{"compound": "Pb4Sn2S3Te3", "space_group": "P3m1", "system": "Ga(Sn) center (next to 3 S and 3 Te), 1 in 6", "method": "r²SCAN+rVV10", "remark": "doubtful: the moment doesn't fit the electron count, so bands are partly filled on this k-mesh", "net spin moment of the cell [μB]": 0.555, "largest spin moment on one atom [μB]": 0.057}
{"compound": "Ti6ZnGa", "space_group": "P4/mmm", "system": "Zn(Ti)^0 center (next to 4 Ga and 8 Ti), 32-atom cell, from the pure elements", "method": "HSE06", "remark": "doubtful: it includes the strain energy of another functional's geometry", "formation energy [eV]": 0.17}
{"compound": "gurimite (Ba3V2O8)", "system": "Na(Ba) center (6-fold site), 1 in 6", "method": "ωB97X", "calculated widest gap near the Fermi level [eV]": 4.911, "calculated gap between filled and empty levels [eV]": 0.000, "net spin moment of the cell [μB]": 1, "largest spin moment on one atom [μB]": 0.357, "lab value": "undoped Ba3V2O8 (R-3m): band gap 3.8 eV (powder, diffuse reflectance)"}
{"compound": "Ga5N3Se3", "space_group": "Pmm2", "method": "r2SCAN", "formation energy [eV/atom]": -0.48}
{"compound": "chalcopyrite AgGaSe2", "space_group": "I-42d", "system": "Au substituting for Ga, 1 in 8", "method": "r²SCAN+D4", "remark": "doubtful: it includes the strain energy of another functional's geometry", "substitution energy [eV]": 2.94}
{"compound": "Ba3Fe2BiO9", "space_group": "P-3m1", "system": "V(Fe)^0 center, 30-atom cell", "method": "r2SCAN", "mean outward shift of the defect site's first shell of neighbours [Å]": 0.214, "largest shift of a host atom [Å]": 0.299}
{"compound": "SrPdAuGa2", "space_group": "Cmme", "system": "V(Pd)^0 center, 30-atom cell", "method": "PBEsol", "density of states within about 0.4 eV of the Fermi level [states/eV per atom]": 0.468}
{"compound": "CaCo2SiP(100)", "space_group": "I4mm", "system": "5.7 Å film", "method": "PBEsol", "surface energy [J/m2]": 1.85}
{"compound": "Ti11Sb5", "space_group": "C2", "system": "B(i)^0 center, 32-atom cell, Sb-rich", "method": "r2SCAN", "formation energy [eV]": 1.40}
{"compound": "KMoPO5Cl(100)", "space_group": "P4/nmm", "system": "6.4 Å film", "method": "r²SCAN+SOC", "remark": "doubtful: it includes the strain energy of another functional's geometry", "surface energy [J/m2]": 0.21}
{"compound": "Pt4Cu3Sn(100)", "space_group": "I4/mmm", "system": "10.0 Å film", "method": "HSE06", "remark": "doubtful: it includes the strain energy of another functional's geometry", "surface energy [J/m2]": 1.68}
{"compound": "MgO", "space_group": "Ibam", "system": "F(O) center (site 1 of 3), 1 in 24", "method": "HSE06", "calculated widest gap near the Fermi level [eV]": 4.367, "calculated gap between filled and empty levels [eV]": 0.000, "lab value": "undoped MgO (Fm-3m): band gap 7.8 eV (direct)"}